First-principles data

GGA-PBE run on rock-salt BaS (space group Fm-3m) (remark: doubtful: it includes the strain energy of another functional's geometry) finished: E_f = -2.07 eV atom⁻¹; vs expt.: formation enthalpy = -460 kJ/mol (298 K, tabulated standard enthalpy)
GGA-PBEsol run on rock-salt InP (space group Fm-3m) finished: E_f = -0.04 eV atom⁻¹; vs expt.: InP (F-43m): formation enthalpy = -0.46 eV/atom (298 K)
DFT-LDA run on rhombohedral Bi1 Sb1 Te3 (space group R-3m, rhombohedral), 2D sheet, 1L finished: energy of cleavage = 0.41 J m⁻²
HSE06@PBE run on 6H-ZnS(10-10) slab, slab thickness = 4.4 Å finished: VBM depth below vacuum = 5.71 eV; vs expt.: ZnS (phase not stated): ionisation energy = 7.5 eV (photothreshold)
PBE+D3(BJ) run on alpha-SnO, 2D sheet, layer count 5 finished: mean nearest-neighbour distance = 2.236 angstrom, thickness between the outermost atoms = 21.42 angstrom, mean interlayer d-spacing = 4.770 angstrom
HSEsol run on monoclinic ordered Sb2Se1.5Te1.5(010) slab (space group C2/m, monoclinic), slab thickness = 8.3 Å finished: calculated E_g = 1.13 eV; vs expt.: bulk Sb2Se1.5Te1.5 (alloy): optical gap = 0.09 eV (optical properties)
PBE+D3(BJ) run on cubic ZnIn2S4 (space group Fd-3m), neutral Zn-on-In antisite, 28-atom cell finished: calculated largest gap near E_F = 1.094 eV, calculated energy of the lowest unoccupied state relative to the highest occupied state = 0.000 eV; vs expt.: undoped ZnIn2S4 (spinel, Fd-3m): band gap = 2.4 eV (80 K, photoluminescence and resonant Raman)
PET-OMat-S (machine-learned potential) run on MnNiAs2O6 (space group R3m) finished: volume per atom = 12.8 Å³ per atom
r²SCAN run on orthorhombic Ir1 O4 Ru1 (space group Cmmm, orthorhombic), P substituting for O (next to 2 Ir and 1 Ru), -1.5% biaxial strain in the (100) plane ({110} in the parent tetragonal cell), 1/16 doping finished: electronic density of states near the Fermi level (within about 0.4 eV) = 0.469 states/eV per atom
HSE06@PBE run on rhombohedral Bi1 Sb1 Se1 Te2 (space group R3m, rhombohedral), 2D sheet, layer count 2 finished: calculated E_g = 0.76 eV
GGA-PBE run on rhombohedral Fe1 Ni1(11-20) slab (space group R-3m, rhombohedral), slab thickness = 6.3 Å finished: calculated E_g = 0.00 eV
WC run on Hf3Zr (space group Pmm2), Nb substituting for Zr, 25% Nb finished: electronic density of states near the Fermi level (within about 0.4 eV) = 1.020 states/eV per atom